Computed values

ordered Ge0.75Si0.25 in P3m1, No. 156, biaxial ε∥ = -0.75%, (0001) plane; PET-OMat-S (machine-learned potential); volume 23 Å3/atom
KSr2AsBr2 in P-6m2, No. 187; SCAN; volume 34 Å3/atom
Ni3Fe in Fm-3m, No. 225; EAM (force field); volume 11 Å3/atom; vs experimental value: Ni3Fe (Pm-3m): volume 11.14 Å³/atom (diffraction)
CsCl-type cobalt monosilicide; PBE; volume 11 Å3/atom
lithium osmate in R-3c, No. 167, biaxial ε∥ = +1.5%, (0001) plane; LAK; volume 10 Å3/atom
tetragonal zirconium oxysulfide in P4/nmm, No. 129, uniaxially strained by +1% along [110]; r2SCAN; volume 14 Å3/atom; vs experimental value: unstrained ZrOS (P213): volume 15.40 Å³/atom (diffraction)
gold; PBE; volume 18 Å3/atom; vs experimental value: volume 16.88 Å³/atom (293 K, diffraction)
Sn2Si5Ge7 in Imm2, No. 44, Imm2 ordered phase, 43% dissimilar pairs; PET-OMAD-S (machine-learned potential); volume 23 Å3/atom